Calculated properties

We ran DFT (r2SCAN) on LaScB2O6 [R-3] (-1.5% [11-20] uniaxial strain) and found that its lattice constant c is 16.63 Å, its density is 4.240 g/cm³, its mean distance to the nearest neighbour is 1.557 Å, its shortest distance from Sc to its first shell of neighbours is 2.101 Å, its longest distance from Sc to its first shell of neighbours is 2.120 Å and its mean transverse strain is 0.605 %.
We ran r2SCAN+rVV10 on TaW3Se4Te4 [P3m1] and found that its volume is 23.5 Å³/atom.
We ran MACE-MPA-0 (machine-learned potential) on Ti2MoCN2 [P-3m1] and found that its elastic constant C11 is 419.8 GPa, its elastic constant C12 is 202.6 GPa, its elastic constant C13 is 183.5 GPa, its elastic constant C33 is 434.9 GPa and its elastic constant C44 is -159.4 GPa.
When MoSeTe [Pm] is calculated with optB88-vdW, the volume is 24.5 Å³/atom.
When HfTi5C3N3 [Cm] (+2.4% (100) biaxial strain) is calculated with vdW-DF-cx, the density of states within about 0.4 eV of the Fermi level is 0.318 states/eV per atom.
When MgCr2O4 [Fd-3m] (with the lattice vectors of MgTi2O4) is calculated with DFT-PBEsol, the mean distance to the nearest neighbour is 2.006 Å and the mean distance from the Cr site to its 6 nearest neighbours is 2.005 Å.
When RbMgInP2 [P-4m2] is calculated with PET-MAD-S 1.6 (machine-learned potential), the elastic constant C44 is 3.76 GPa.
We ran DFT-PBEsol on a free-standing 2D crystal of SnPbSeTe (remark: doubtful) and found that its electron affinity is 3.72 eV.
When HfCoSi [F-43m] is calculated with revPBE, the magnetic moment is 0.27 μB/atom.
We ran DFT (LDA) on Mg2Cd3Sn3O8 [C2] (remark: doubtful: it includes the strain energy of another functional's geometry) and found that its formation energy is -1.49 eV/atom.
We ran DFT (r2SCAN) on bcc Li (initial space group I-43d) and found that its bulk modulus is 13 GPa. Experiment gives Li (Im-3m) a bulk modulus of 11.6 GPa (experimental value quoted from Kittel's table).
When LiNO3 [R-3c] is calculated with LAK, the calculated band gap is 3.69 eV.